We ran HSE on an isolated sheet of Sb2Se3 (space group Pnma, orthorhombic) (4 layers) and found that its ionisation energy is 5.4 eV. Experiment gives Sb2Se3 (orthorhombic, Pbnm setting, Pnma) an ionisation energy of 5.13 eV ((100) face, XPS valence band edge and secondary electron cut-off).